Simulation summary

Formula	Symmetry	System	observed	Theory	Remark	Result
monoclinic Li4SeO5	C2/c	niobium-for-selenium substitution, substituted fraction x = 1/4	-	GGA-PBEsol	-	substitution energy -5.2 eV
monoclinic ZrTiSn2Te8	Cm	-	-	mBEEF	doubtful: it includes the strain energy of another functional's geometry	formation enthalpy -0.5 eV atom⁻¹
Ni3Cu7	C2/m	-	-	MEAM (force field)	-	volume per atom 12 A^3/atom
orthorhombic BaRu2O6	Pbam	-	-	SevenNet-l3i5 (machine-learned potential)	-	G_Hill 50.93 GPa; isotropic Young's modulus in the Voigt–Reuss–Hill (VRH) scheme 134.6 GPa; Hill-averaged Poisson ratio 0.321; longitudinal sound velocity vl (polycrystalline) 5.660 km s⁻¹; polycrystalline shear wave velocity 2.904 km s⁻¹; θD from the mean sound velocity 408.7 K
rhombohedral Zr2Nb3Fe	R-3m	manganese-for-niobium substitution, substituted fraction x = 1/12	-	r²SCAN	doubtful	total spin moment per cell 2.752 μ_B; maximum local spin moment 2.689 μ_B
monoclinic Si10C9Br	Cm	two solute atoms far from each other	-	r²SCAN	-	shortest Br–Br distance 5.535 Å
monoclinic Pd5Cu7	C2/m	-	-	GGA-PBEsol	-	bulk elastic modulus 182 GPa
tetragonal TiIr2Ga	I4/mmm	(100) face, film thickness 6.1 Å	-	r²SCAN	-	vacuum work function 4.6 eV
triclinic Hf3Ni7	P-1	-	-	r²SCAN	-	length of lattice vector a 6.457 Å; cell parameter along the b axis 6.528 Å; c-axis length 7.549 Å
tetragonal PbTiO3	-	-	volume = 12.66 Å³/atom (90 K, diffraction)	r²SCAN	-	volume per atom 13 A^3/atom
orthorhombic Ca2Pt3CuAs4	C222	lead-for-arsenic substitution (site 2 of 3), substituted fraction x = 1/12	-	optPBE-vdW	-	DOS within ~0.4 eV of EF 0.383 states/eV per atom
Cu2Al	-	(001) surface slab, ~8 Å thick ({0001} of the parent hexagonal lattice), outermost Al replaced by Sn	-	TM	-	calculated energy band gap 0.0 eV
rhombohedral Sr8AuN4	R-3m	-	-	BEEF-vdW	-	DOS within ~0.4 eV of EF 0.265 states/eV per atom
tetragonal Rh3Cu	I4/mmm	(100) face, film thickness 7.5 Å	-	GGA-PBEsol	-	surface energy 2.5 J/m2
CoPt2	I41/amd	(001) surface, 11.4 Å film	-	r²SCAN	-	vacuum work function 5.2 eV
GeSi15	R3	neutral Si vacancy (site 1 of 7), 32-atom cell	-	r²SCAN	-	DOS within ~0.4 eV of EF 0.166 states/eV per atom
SnGe6Si	I-4	Al substituting for Ge (site 2 of 3), 1 in 24	-	r²SCAN	-	calculated electronic gap between occupied and empty levels 0.000 eV
NiWO4	P2/c	(010) surface, 16.9 Å film	bulk NiWO4 (wolframite, P2/c): band gap = 2.97 eV	HLE16	not the ground state	calculated energy band gap 0.5 eV
tetragonal RhCu4Al5	P4/m	(101) face, film thickness 10.9 Å	-	vdW-DF	doubtful: it includes the strain energy of another functional's geometry	surface energy 1.3 J/m2
monoclinic Ge3S2I2	C2/m	2D sheet, 1 monolayer	-	LDA	-	electron effective mass m* 0.15 m₀
Ga2Sn2Bi	I4/mmm	(100) surface, 7.7 Å film	-	r²SCAN	-	vacuum work function 4.1 eV
tetragonal TaMnIrRh	I-4m2	cobalt-for-manganese substitution, substituted fraction x = 1/8	-	LDA	-	DOS within ~0.4 eV of EF 0.914 states/eV per atom; spin polarization near the Fermi level 3.88 %; total spin moment per cell 0.966 μ_B; maximum local spin moment 2.830 μ_B
SrRuRhSi2	I-4m2	(100) surface, 4.2 Å film	-	MGGAC	-	calculated energy band gap 0.0 eV
hexagonal LaCoNi	P-6m2	zinc-for-cobalt substitution, substituted fraction x = 1/8	-	HSE	-	DOS within ~0.4 eV of EF 0.508 states/eV per atom; spin polarization near the Fermi level -12.92 %; total spin moment per cell 13.57 μ_B; maximum local spin moment 2.059 μ_B
Ti2CAs	P63/mmc	Al substituting for As, 12.5% Al	-	HSE	-	DOS within ~0.4 eV of EF 0.392 states/eV per atom
trigonal HfTiP	P31m	scandium-for-hafnium substitution, substituted fraction x = 1/9	-	r²SCAN	-	substitution energy -0.3 eV
4H-GaSe	-	2D sheet, N = 2 layers	GaSe (P-6m2): ionisation energy = 5.4 eV (ultraviolet photoemission in ultrahigh vacuum)	PBEsol+D3(BJ)	-	E_vac − E_VBM 5.4 eV
cubic Hf3N4	-	palladium-for-hafnium substitution, substituted fraction x = 1/12	-	LDA	doubtful: it includes the strain energy of another functional's geometry	substitution energy 8.2 eV
monoclinic Sr2CrNbO6	C2/m	-	Sr2CrNbO6 (Fm-3m): band gap = 2.36 eV (diffuse reflectance)	GW (G0W0 from r²SCAN)	not the ground state	calculated largest energy gap near the Fermi level 2.603 eV; calculated electronic gap between occupied and empty levels 2.603 eV
cubic Au3TaS4	P-43m	-	-	PET-OMat-S (machine-learned potential)	-	G_Hill 22.96 GPa; isotropic Young's modulus in the Voigt–Reuss–Hill (VRH) scheme 56.92 GPa; elastic constant C11 70.30 GPa; elastic constant C12 19.51 GPa; elastic constant C44 21.46 GPa; highest phonon frequency at q = 0 for the cell used in the calculation 386.9 cm-1
RbAlF2Cl2	P4/mmm	-	-	evGW@r²SCAN	-	calculated energy band gap 9.5 eV
orthorhombic ordered Si0.5Ge0.5O2	C2221	-	-	PET-OMat-S (machine-learned potential)	-	volume per atom 15 A^3/atom